First-principles data

rock salt cadmium sulfide (Fm-3m)
functional: LDA
cell volume per atom: 19.5 Å^3/atom
measured: CdS (F-43m): volume 24.81 Å³/atom (diffraction)

Mo4SSeTe6 (P3m1), +2% biaxial strain in the (10-10) plane
functional: rev-vdW-DF2
cell volume per atom: 24.5 Å^3/atom

Zr2HfS6 (P-3m1)
functional: PBE
cell volume per atom: 20.3 Å^3/atom

Zn6SSe2Te3 (P3m1)
functional: PBEsol
cell volume per atom: 24.5 Å^3/atom

In2B3As5 (Fmm2), at a pressure of 0.5 GPa
functional: LDA
cell volume per atom: 18.0 Å^3/atom

TiTaNbN3 (Imm2), uniaxial strain ε = +1% along [010]
functional: PET-MAD-S 1.6 (machine-learned potential)
cell volume per atom: 10.4 Å^3/atom

GeZrO3 (Amm2)
functional: PBE
cell volume per atom: 14.5 Å^3/atom

rubidium tin bromide (RbSnBr3) (Pm-3m), at a pressure of 2 GPa
functional: PET-OMat-S (machine-learned potential)
cell volume per atom: 37.2 Å^3/atom

ordered CoGe0.5Si0.5 (P21), uniaxial strain ε = -1% along [001]
functional: PET-OMat-S (machine-learned potential)
cell volume per atom: 11.6 Å^3/atom

α-Sn (Fd-3m)
functional: GFN1-xTB (tight binding)
cell volume per atom: 34.4 Å^3/atom
measured: volume 34.19 Å³/atom (diffraction)

rock salt zirconium nitride
functional: AM05
cell volume per atom: 11.8 Å^3/atom
measured: volume 11.99 Å³/atom (diffraction)

ordered Sn0.25Ge0.75 (P63mc), uniaxial strain ε = +3% along [0001]
functional: PBE
cell volume per atom: 27.5 Å^3/atom